Computed values

Formula	Space group	Case	Theory	Remark	Result	measured
intermetallic Sc<sub>2</sub>ZnAl	No. 123	+2% isotropic strain within the (110) plane	HSE06	without LO-TO splitting	highest phonon wavenumber at q = 0 (without LO–TO splitting) 268 cm^-1	-
rock-salt YN	Fm-3m	+1.5% uniaxial strain along [001]	optB88-vdW	-	calculated minimum direct band gap 0.625 eV	unstrained YN (Fm-3m): smallest direct gap 1.45 eV (powder, optical absorption edge)
intermetallic AlSn<sub>3</sub>Cu<sub>2</sub>	No. 42	uniaxial [010] strain of -2.4%	BEEF-vdW	-	average DOS within approximately ±0.2 eV of the Fermi level 0.392 states/eV per atom; strain energy 2.537 meV/atom; uniaxial stress (tension positive) -1.609 GPa	-
GaTi<sub>4</sub>SiN<sub>2</sub>	No. 187	-	PET-OMat-S (machine-learned potential)	-	C<sub>44</sub> 128.4 GPa; ν (Hill average) 0.239; longitudinal wave velocity of the polycrystalline aggregate 7.603 km s⁻¹; polycrystalline transverse sound velocity 4.451 km s⁻¹; Debye temperature Θ<sub>D</sub> from the average sound velocity 628.3 K	-
pyrite-type GeN<sub>2</sub>	-	at a pressure of 5 GPa	PBEsol	-	V/N 8.4 A^3/atom	-
Hf<sub>4</sub>TaW<sub>3</sub>Si<sub>4</sub> (hafnium tantalum tungsten silicide)	No. 121	-	PBEsol	-	V/N 16.7 A^3/atom	-
GeClI	No. 62	-	LDA	-	calculated energy gap 2.29 eV	-
Cs<sub>3</sub>RbCu<sub>2</sub>P<sub>2</sub> (cesium rubidium copper phosphide)	No. 6	-	HSE06	-	calculated minimum direct band gap 1.683 eV	-